Calculated properties

We ran MACE-MPA-0+D3(BJ) (machine-learned potential) on MgAu2SiO4 in C2/m, no. 12 (remark: without LO-TO splitting) and found that its highest zone-center phonon is 650 cm⁻¹.
We ran HSE06+D3 on Bi2STeCl2 in P3m1, no. 156 (+1% uniaxial strain along [0001]) (remark: without LO-TO splitting) and found that its highest zone-center phonon is 253 cm⁻¹.
When ordered Sc0.5Al0.5N in P4/mmm, no. 123 (+3.6% biaxial strain in the (001) plane) is calculated with DFT-PBEsol (remark: without LO-TO splitting), the highest zone-center phonon is 656 cm⁻¹.
We ran SevenNet-l3i5 (machine-learned potential) on YMo2Si2C in P4/mmm (remark: without LO-TO splitting) and found that its highest zone-center phonon is 502 cm⁻¹.
When BiIn2LaTe4 in P2/m, no. 10 (+2.4% biaxial strain in the (001) plane) is calculated with DFT (LDA) (remark: without LO-TO splitting), the highest zone-center phonon is 133 cm⁻¹.
We ran PET-MAD-S 1.6 (machine-learned potential) on Mg3PbSeTe3 in Pmm2, no. 25 (remark: without LO-TO splitting) and found that its highest zone-center phonon is 277 cm⁻¹.
We ran hybrid DFT (HSE06) on cubic antiperovskite AgMn3N (remark: not the ground state; without LO-TO splitting) and found that its highest zone-center phonon is 570 cm⁻¹.
We ran hybrid DFT (HSE06) on ordered In0.8Al0.2P0.8Sb0.2 in Imm2, no. 44 (+1.5% uniaxial strain along [010], other dimensions held) (remark: without LO-TO splitting) and found that its highest zone-center phonon is 393 cm⁻¹.
We ran DFT-PBEsol on RhMo2Nb in Ama2, no. 40 (remark: without LO-TO splitting) and found that its highest zone-center phonon is 298 cm⁻¹.
We ran DFT (r2SCAN) on Ru3As7P5 in P1, no. 1 (+3% uniaxial strain along [010], other dimensions held) (remark: without LO-TO splitting) and found that its highest zone-center phonon is 412 cm⁻¹.
In the lab, CdS (F-43m) shows a highest zone-centre phonon of 246 cm⁻¹ (film, 4.1 nm, 100 K, in situ resonant Raman). When B1 cadmium sulfide (+0.5% biaxial strain in the (110) plane) is calculated with MACE-MPA-0 (machine-learned potential) (remark: without LO-TO splitting), the highest zone-center phonon is 124 cm⁻¹.
When ScYCa4S6 in C2/m, no. 12 is calculated with DFT (r2SCAN) (remark: without LO-TO splitting), the highest zone-center phonon is 298 cm⁻¹.
We ran DFT-PBEsol on Be2ZnSe3 in Cc (+2.4% biaxial strain in the (001) plane) (remark: without LO-TO splitting) and found that its highest zone-center phonon is 517 cm⁻¹.
Experiment gives unstrained BaF2 (fluorite, Fm-3m) a highest zone-centre phonon of 240.9 cm⁻¹ (single crystal, 300 K, Raman spectroscopy). We ran PET-OMat-S (machine-learned potential) on cubic barium fluoride in Fm-3m, no. 225 (+0.8% biaxial strain in the (110) plane) (remark: without LO-TO splitting) and found that its highest zone-center phonon is 234 cm⁻¹.
When Zn3Pd2 in P-3m1, no. 164 is calculated with DFT (r2SCAN) (remark: without LO-TO splitting), the highest zone-center phonon is 219 cm⁻¹.
We ran PET-MAD-S 1.6 (machine-learned potential) on TiScN2 in R-3m, no. 166 (remark: without LO-TO splitting) and found that its highest zone-center phonon is 621 cm⁻¹.
We ran DFT-PBEsol on Ga3Co4Fe in P4/mmm, no. 123 (remark: without LO-TO splitting) and found that its highest zone-center phonon is 287 cm⁻¹.
When ZnPtHfMg in F-43m, no. 216 (-1.5% biaxial strain in the (001) plane) is calculated with DFT (r2SCAN) (remark: without LO-TO splitting), the highest zone-center phonon is 280 cm⁻¹.
When Cu2AgMg3 in P4/mmm, no. 123 is calculated with PET-OMAD-S (machine-learned potential) (remark: without LO-TO splitting), the highest zone-center phonon is 273 cm⁻¹.
We ran PET-MAD-S 1.6 (machine-learned potential) on CuSr2O4 in I4/mmm, no. 139 (at 8 GPa) (remark: without LO-TO splitting) and found that its highest zone-center phonon is 640 cm⁻¹.
We ran DFT-PBEsol on CsGeSbI6 in P312, no. 149 (remark: without LO-TO splitting) and found that its highest zone-center phonon is 167 cm⁻¹.
When unstrained PbTe (Fm-3m) is measured, the highest zone-centre phonon is 31.7 cm⁻¹ (a transverse optical mode, at 300 K). We ran MACE-MPA-0 (machine-learned potential) on PbTe in P63/mmc (-2.4% biaxial strain in the (11-20) plane) (remark: without LO-TO splitting) and found that its highest zone-center phonon is 100 cm⁻¹.
When AgMgAs in P4/nmm, no. 129 (on the lattice of MgAgSb) is calculated with DFT-PBEsol (remark: without LO-TO splitting), the highest zone-center phonon is 194 cm⁻¹.
We ran r²SCAN+D3(BJ) on GaAlMg3Se6 in R3m, no. 160 (+1.5% uniaxial strain along [1-100]) (remark: without LO-TO splitting) and found that its highest zone-center phonon is 369 cm⁻¹.